First-principles data

Q: What does DD-RSH-CAM give for Al₇P₂As₅ [Imm2]?
A: The theoretical largest eigenvalue gap in the neighborhood of the Fermi level is 2.097 eV and the theoretical energy gap between occupied and unoccupied states is 2.097 eV.

Q: What does HSE12 give for Ga-site Au in hexagonal YGaO₃ [P6₃cm] (1 of 6 replaced)?
A: The theoretical largest eigenvalue gap in the neighborhood of the Fermi level is 3.836 eV and the theoretical energy gap between occupied and unoccupied states is 3.836 eV.

Task: estimate the r2SCANh result for K₂AuCoO₄ [Pm].
Answer: theoretical largest eigenvalue gap in the neighborhood of the Fermi level 2.948 eV, theoretical energy gap between occupied and unoccupied states 2.948 eV and largest atomic spin magnetic moment 1.714 μB

Q: What does DFT-HSE06 give for a neutral S antisite on the Te site (site 3 of 6) in Cd₈SSeTe₆ [R3m] (48-atom simulation cell)?
A: The theoretical largest eigenvalue gap in the neighborhood of the Fermi level is 1.065 eV and the theoretical energy gap between occupied and unoccupied states is 1.065 eV.

Q: What does DFT (LDA) give for a neutral Ga vacancy in CaGa₂O₄ [Fd-3m] (28-atom simulation cell)?
A: The theoretical largest eigenvalue gap in the neighborhood of the Fermi level is 2.600 eV and the theoretical energy gap between occupied and unoccupied states is 0.000 eV.

Task: estimate the DFT-HSE06 result for BaCrP2O7 [P-1].
Answer: theoretical largest eigenvalue gap in the neighborhood of the Fermi level 4.356 eV, theoretical energy gap between occupied and unoccupied states 4.356 eV and largest atomic spin magnetic moment 3.339 μB

Q: What does HISS give for Se substituting for Te (3-fold site) in KHTe [P1] (25% Se)?
A: The theoretical largest eigenvalue gap in the neighborhood of the Fermi level is 1.438 eV and the theoretical energy gap between occupied and unoccupied states is 1.438 eV.

Task: estimate the N12-SX result for a neutral Sc vacancy (site 3 of 3) in Sc₃In₂GaN₆ [Amm2] (24-atom simulation cell).
Answer: theoretical largest eigenvalue gap in the neighborhood of the Fermi level 1.044 eV and theoretical energy gap between occupied and unoccupied states 0.000 eV

Task: estimate the r2SCAN+rVV10 result for Ti-site Ga in n = 2 Ruddlesden–Popper Sr₃Ti₂O₇ (1 of 8 replaced) (remark: doubtful: the moment doesn't fit the electron count, so bands are partly filled on this k-mesh).
Answer: theoretical largest eigenvalue gap in the neighborhood of the Fermi level 2.312 eV and theoretical energy gap between occupied and unoccupied states 0.000 eV
Experimentally, undoped Sr3Ti2O7 (I4/mmm) has a band gap of 3.14 eV (powder, UV-visible diffuse reflectance).

Task: estimate the DD-r2SCANH result for a neutral Mg vacancy in Mg₂GeSi₂O₈ [C2/m] (26-atom simulation cell).
Answer: theoretical largest eigenvalue gap in the neighborhood of the Fermi level 4.680 eV, theoretical energy gap between occupied and unoccupied states 4.680 eV, net spin magnetisation per cell 2 μB and largest atomic spin magnetic moment 0.775 μB

Task: estimate the TPSSh result for P-site N (site 1 of 3) in ordered GaP₀.₇₅As₀.₂₅ [Cc] (1 of 12 replaced).
Answer: theoretical largest eigenvalue gap in the neighborhood of the Fermi level 0.683 eV and theoretical energy gap between occupied and unoccupied states 0.683 eV
Experiment gives GaP0.75As0.25 (alloy, F-43m) a band gap of 2.12 eV (300 K, indirect, single-crystal epitaxial film, optical measurement).

Task: estimate the DFT-HSE06 result for a neutral S vacancy in Pd2AgS3 [P-3m1] (36-atom cell).
Answer: theoretical largest eigenvalue gap in the neighborhood of the Fermi level 0.685 eV and theoretical energy gap between occupied and unoccupied states 0.685 eV

Task: estimate the DSH result for vanadium-site Cr in Ca₂VO₃ [C2/m] (1 of 8 replaced).
Answer: theoretical largest eigenvalue gap in the neighborhood of the Fermi level 3.983 eV, theoretical energy gap between occupied and unoccupied states 3.983 eV, net spin magnetisation per cell 1 μB and largest atomic spin magnetic moment 3.455 μB

Task: estimate the DFT-HSE06 result for a neutral K vacancy (site 1 of 2) in KSe [P-62m] (36-atom simulation cell).
Answer: theoretical largest eigenvalue gap in the neighborhood of the Fermi level 1.445 eV, theoretical energy gap between occupied and unoccupied states 0.000 eV and largest atomic spin magnetic moment 0.114 μB

Task: estimate the rev-vdW-DF2 result for Y-site La in fergusonite YTaO₄ [C2/c] (dopant: La, 25%).
Answer: theoretical largest eigenvalue gap in the neighborhood of the Fermi level 4.159 eV and theoretical energy gap between occupied and unoccupied states 4.159 eV
In experiments on undoped YTaO4 (C2/c), the optical gap is 5.0 eV (single crystal, absorption edge from Tauc plots of polarized transmittance).

Task: estimate the r2SCAN+rVV10 result for K2ThSnSe4 [P2/m].
Answer: theoretical largest eigenvalue gap in the neighborhood of the Fermi level 1.490 eV and theoretical energy gap between occupied and unoccupied states 1.490 eV

Q: What does TPSSh give for SrGe₂ [Pnma]?
A: The theoretical largest eigenvalue gap in the neighborhood of the Fermi level is 0.825 eV and the theoretical energy gap between occupied and unoccupied states is 0.825 eV.

Task: estimate the optPBE-vdW result for Ba₂TiPbO₆ [Fm-3m].
Answer: theoretical largest eigenvalue gap in the neighborhood of the Fermi level 1.533 eV and theoretical energy gap between occupied and unoccupied states 1.533 eV

Task: estimate the DFT-PBEsol result for neutral interstitial Ba in Ba₂CdSb₂ [Cmc2₁] (30-atom simulation cell).
Answer: theoretical largest eigenvalue gap in the neighborhood of the Fermi level 0.467 eV and theoretical energy gap between occupied and unoccupied states 0.000 eV

Q: What does DFT-HSE06 give for a neutral Zr vacancy in ScAgZrS₄ [Imma] (28-atom simulation cell)?
A: The theoretical largest eigenvalue gap in the neighborhood of the Fermi level is 1.339 eV and the theoretical energy gap between occupied and unoccupied states is 0.000 eV.

Task: estimate the evGW0@r2SCAN result for Ga₃P₂As [R3].
Answer: theoretical largest eigenvalue gap in the neighborhood of the Fermi level 1.945 eV and theoretical energy gap between occupied and unoccupied states 1.945 eV

Task: estimate the DFT-HSE06 result for a neutral Cd vacancy (next to 1 S and 3 Se) in MgCdSSe [Pm] (32-atom simulation cell).
Answer: theoretical largest eigenvalue gap in the neighborhood of the Fermi level 2.274 eV and theoretical energy gap between occupied and unoccupied states 2.274 eV

Task: estimate the HSE06+D3(BJ) result for a neutral Se antisite on the Te site in ordered HfSe₁.₅Te₀.₅ [Pm] (24-atom simulation cell).
Answer: theoretical largest eigenvalue gap in the neighborhood of the Fermi level 0.738 eV and theoretical energy gap between occupied and unoccupied states 0.738 eV

Task: estimate the DFT-HSE06 result for Ba₂MgUO₆ [Fm-3m].
Answer: theoretical largest eigenvalue gap in the neighborhood of the Fermi level 3.981 eV and theoretical energy gap between occupied and unoccupied states 3.981 eV